First-principles data

crystal; symmetry; theory; remark; energy of formation [eV per atom]; lab value
Ge3SSe5; P3m1; LDA; -; -0.17; -
Mg3Cd4S5Se2; R3m; PET-OMAD-S (machine-learned potential); -; -0.91; -
Sr2PbO4; I4/mmm; PBEsol; -; -2.01; Sr2PbO4 (Pbam): formation enthalpy -1565 kJ/mol (powder, 298.15 K, isoperibol solution calorimetry in 6M HCl)
ScAu2Ga; Fm-3m; PBEsol; -; -0.65; -
CaLaPt4; F-43m; MACE-MPA-0 (machine-learned potential); -; -1.04; -
HgGa4Sb4Te; R3m; PBEsol; -; -0.12; -
TlInRuH6; P312; r2SCAN; -; 0.01; -
MgHgGe2As4; I-4; PET-OMat-S (machine-learned potential); -; -0.11; -
Ti2NbAlC2; P3m1; PBEsol; -; -0.80; -
MgTi2Cr; P4/mmm; r2SCAN; -; 0.13; -
Hf2TiS3; P-62c; PET-OMAD-S (machine-learned potential); -; -1.64; -
Mn2PtNi9; P-3m1; HSE06; -; -0.25; -
Ba2RhCu2; R-3m; r2SCAN; -; -0.10; -
In2Ga2SeS3; Pm; PBEsol; -; -0.47; -
Ta2InC; P63/mmc; r2SCAN; -; -0.49; -
Mg2Ti2Au2AgZn; P-4m2; PBEsol; -; -0.33; -
In4AlAsN2Sb2; Cm; PBEsol; -; 0.00; -
GeZr3C3Sn; Pmm2; LDA; doubtful: it includes the strain energy of another functional's geometry; 0.03; -
antiperovskite Ba3SnO; -; r2SCAN; -; -1.64; -
Ga2AlP2Bi; I-4m2; LDA; doubtful: it includes the strain energy of another functional's geometry; -0.22; -
HfSc2B6; P6/mmm; optB86b-vdW; -; -0.96; -
SrRh2As2; I4/mmm; PBEsol; -; -0.81; -
Mg3Zn3S4Te2; P3m1; MACE-MPA-0 (machine-learned potential); -; -0.84; -
CaRuZn2; P4/mmm; SOGGA11; -; 0.01; -